According to r²SCAN, lead incorporated on the silicon sublattice (PbSi) (9-fold site) in BaRh₆Si₄ (barium rhodium silicide) [P6̄m2, no. 187] (1/12 substitution) has a lattice parameter a of 7.176 Å, a c lattice constant of 3.840 Å, a ⟨dNN⟩ (dopant site, 9-fold coordination) of 2.655 Å and a relative variation of the volume per atom of 3.125 %.

At the r²SCAN level, Y substituting for Sc in ScGeSe [P4/nmm] (12.5% Y) shows a lattice parameter a of 3.718 Å, a c lattice constant of 8.683 Å, a ⟨dNN⟩ (dopant site, 9-fold coordination) of 2.976 Å and a relative variation of the volume per atom of 1.965 %.

According to r²SCAN, nitrogen incorporated on the carbon sublattice (NC) (site 2 of 5) in ordered Sn₀.₂Si₀.₈C [Cm, no. 8] (1/15 substitution) has a lattice parameter a of 10.53 Å, a b of 3.161 Å, a c lattice constant of 7.763 Å, a ⟨dNN⟩ (dopant site, 4-fold coordination) of 1.991 Å and a relative variation of the volume per atom of -0.627 %.

At the r²SCAN level, intermetallic TiNb₅ [C2/m, no. 12] shows a lattice parameter a of 4.638 Å, a b of 13.98 Å and a c lattice constant of 3.303 Å.

At the r²SCAN level, zinc incorporated on the palladium sublattice (ZnPd) (site 1 of 3) in intermetallic Sr₂Pd₄CuGa₃ [P4̄m2, no. 115] (x_Zn = 12.5%) shows a lattice parameter a of 4.400 Å, a c lattice constant of 10.17 Å, a ⟨dNN⟩ (dopant site, 4-fold coordination) of 2.550 Å and a relative variation of the volume per atom of 0.626 %.

At the r²SCAN level, Co substituting for Rh in NbRhNi4 [F-43m] (1 in 4) shows a lattice parameter a of 6.598 Å and a ⟨dNN⟩ (dopant site, 16-fold coordination) of 2.757 Å.

At the r²SCAN level, tungsten incorporated on the zinc sublattice (WZn) in chalcopyrite zinc germanium diarsenide (1/8 substitution) shows a lattice parameter a of 5.681 Å, a c lattice constant of 11.26 Å, a ⟨dNN⟩ (dopant site, 4-fold coordination) of 2.413 Å and a relative variation of the volume per atom of 0.822 %.

In the lab, Sr2CuInO3S (P4/nmm) shows a = 4.092 Å (powder XRD). At the r²SCAN level, Sr2CuInO3S [P4/nmm] shows a lattice parameter a of 4.096 Å and a c lattice constant of 15.54 Å.

According to r²SCAN, yttrium incorporated on the lanthanum sublattice (YLa) (17-fold site) in intermetallic La₃Ru₂Zn₉ [C2/m, no. 12] (1/6 substitution) has a lattice parameter a of 13.07 Å, a b of 9.606 Å, a c lattice constant of 4.399 Å, a ⟨dNN⟩ (dopant site, 17-fold coordination) of 3.226 Å and a relative variation of the volume per atom of -1.317 %.

At the r²SCAN level, bismuth incorporated on the silicon sublattice (BiSi) in pentatitanium trisilicide (Ti₅Si₃) [P6₃/mcm, no. 193] (1/18 substitution) shows a lattice parameter a of 7.484 Å, a c lattice constant of 5.139 Å, a ⟨dNN⟩ (dopant site, 11-fold coordination) of 2.842 Å and a relative variation of the volume per atom of 1.725 %.

According to HSE06, Ca₂BiF (calcium bismuth fluoride) [P2₁/c, no. 14] has a lattice parameter a of 9.049 Å, a b of 6.697 Å, a c lattice constant of 7.159 Å, a ρ of 4.819 g/cc, an average nearest-neighbour interatomic distance of 2.521 Å and an angle β between the conventional lattice vectors a and c of 101.8 deg.

According to r²SCAN, carbon incorporated on the oxygen sublattice (CO) in La₂ZnO₂ (lanthanum zinc oxide) [I4/mmm, no. 139] (1/10 substitution) has a lattice parameter a of 4.182 Å, a c lattice constant of 12.82 Å, a ⟨dNN⟩ (dopant site, 4-fold coordination) of 2.378 Å and a relative variation of the volume per atom of 2.025 %.

At the PBEsol level, intermetallic Fe₂Co₃Ni₃ [P1̄, no. 2] shows a lattice parameter a of 2.451 Å, a b of 4.283 Å and a c lattice constant of 8.179 Å.

According to r²SCAN, NbRhCoGa [I-4m2] has a lattice parameter a of 3.928 Å and a c lattice constant of 7.147 Å.

Measurements on InGaS3 (P61) find a = 6.631, c = 17.929 Å (single crystal, 100 K, single-crystal X-ray diffraction). At the HSE06 level, InGaS₃ (indium gallium sulfide) [P6₁, no. 169] shows a lattice parameter a of 6.807 Å and a c lattice constant of 18.14 Å.

In experiments on SrCu2O2 (I41/amd), a = 5.469, c = 9.826 Å (powder). According to r²SCAN, SrCu₂O₂ (strontium copper oxide) [I4₁/amd, no. 141] has a lattice parameter a of 5.459 Å and a c lattice constant of 9.795 Å.

According to r²SCAN, SrLaTeSe [R3m, no. 160] has a lattice parameter a of 4.471 Å, a c lattice constant of 22.46 Å, a ρ of 5.549 g/cc, an average nearest-neighbour interatomic distance of 3.142 Å and a smallest interatomic separation of 3.100 Å.

According to r²SCAN, indium incorporated on the calcium sublattice (InCa) in SrCaGe (strontium calcium germanide) [P4/nmm, no. 129] (1/8 substitution) has a lattice parameter a of 4.879 Å, a c lattice constant of 7.797 Å, a ⟨dNN⟩ (dopant site, 4-fold coordination) of 3.005 Å and a relative variation of the volume per atom of -2.074 %.

At the r²SCAN+rVV10 level, WMo2Se2Te4 [P3m1] shows a lattice parameter a of 3.451 Å and a c lattice constant of 21.49 Å.

According to HSE06, MgCu2SnS4 [I-42m] has a lattice parameter a of 5.550 Å and a c lattice constant of 10.86 Å.

At the r²SCAN level, antimony incorporated on the phosphorus sublattice (SbP) (site 3 of 4) in Au₃SnP₇ (gold tin phosphide) [P2₁/m, no. 11] (1/28 substitution) shows a lattice parameter a of 6.354 Å, a b of 11.14 Å, a c lattice constant of 6.490 Å, a ⟨dNN⟩ (dopant site, 4-fold coordination) of 2.601 Å and a relative variation of the volume per atom of 1.717 %.

According to r²SCAN, cadmium incorporated on the aluminum sublattice (CdAl) in intermetallic Ru₂IrCuAl₄ [P4/mmm, no. 123] (1/16 substitution) has a lattice parameter a of 4.266 Å, a c lattice constant of 5.911 Å, a ⟨dNN⟩ (dopant site, 14-fold coordination) of 2.817 Å and a relative variation of the volume per atom of 1.514 %.

According to r²SCAN, arsenic incorporated on the phosphorus sublattice (AsP) in Nb₂CP MAX phase (x_As = 12.5%) has a lattice parameter a of 3.312 Å, a c lattice constant of 11.56 Å, a ⟨dNN⟩ (dopant site, 6-fold coordination) of 2.627 Å and a relative variation of the volume per atom of 0.645 %.

When WIr3 (P63/mmc) is measured, a = 5.496, c = 4.39 Å (diffraction). According to PBEsol, D019 WIr₃ has a lattice parameter a of 5.493 Å and a c lattice constant of 4.387 Å.

Experimentally, CaIrO3 (Cmcm) has a = 3.143, b = 9.857, c = 7.292 Å (on the paper's own axes). According to r²SCAN, calcium iridate (CaIrO₃) [Cmcm, no. 63] has a lattice parameter a of 3.184 Å, a b of 9.805 Å, a c lattice constant of 7.328 Å, a ρ of 8.138 g/cc, an average nearest-neighbour interatomic distance of 2.079 Å and an average bond length from Ir to its 6 closest atoms of 2.028 Å.

At the r²SCAN level, La2GaTe [R-3m] shows a lattice parameter a of 4.379 Å, a c lattice constant of 23.85 Å, a ρ of 5.975 g/cc, an average nearest-neighbour interatomic distance of 3.189 Å and a smallest interatomic separation of 3.161 Å.

At the PBEsol level, Zn4SeTe3 [Cm] shows a lattice parameter a of 15.64 Å, a b of 4.214 Å, a c lattice constant of 7.278 Å, a ρ of 5.657 g/cc, an average nearest-neighbour interatomic distance of 2.540 Å and an angle β between the conventional lattice vectors a and c of 117.7 deg.

At the r²SCAN level, Sr₆HfO₈ (strontium hafnium oxide) [Fm3̄m, no. 225] shows a lattice parameter a of 10.14 Å, a ρ of 5.298 g/cc, an average nearest-neighbour interatomic distance of 2.341 Å and an average bond length from Sr to its 6 closest atoms of 2.558 Å.

According to r²SCAN, platinum incorporated on the palladium sublattice (PtPd) in intermetallic Sr₆PdNi [P3̄1c, no. 163] (1/4 substitution) has a lattice parameter a of 7.369 Å, a c lattice constant of 14.35 Å, a ⟨dNN⟩ (dopant site, 6-fold coordination) of 3.011 Å and a relative variation of the volume per atom of -0.293 %.

When Lu2Ru2O7 (Fd-3m) is measured, a = 10.103 Å (pyrochlore). According to r²SCAN, Lu2Ru2O7 [Fd-3m] has a lattice parameter a of 10.05 Å.

According to PBEsol, a slab model of the (110) surface of intermetallic V₅Cr₃ (approximately 8 Å thick) has a lattice parameter a of 4.091 Å, a b of 11.63 Å, an average nearest-neighbour interatomic distance of 2.398 Å and a height difference Δz between the highest and lowest atoms of 6.013 Å.

According to r²SCAN+D3(BJ), bismuth incorporated on the tin sublattice (BiSn) (site 2 of 4) in TaSn₄S₆Se₄ [P3m1, no. 156] (1/12 substitution) has a lattice parameter a of 3.680 Å, a c lattice constant of 30.30 Å, a ⟨dNN⟩ (dopant site, 6-fold coordination) of 2.719 Å and a relative variation of the volume per atom of 0.792 %.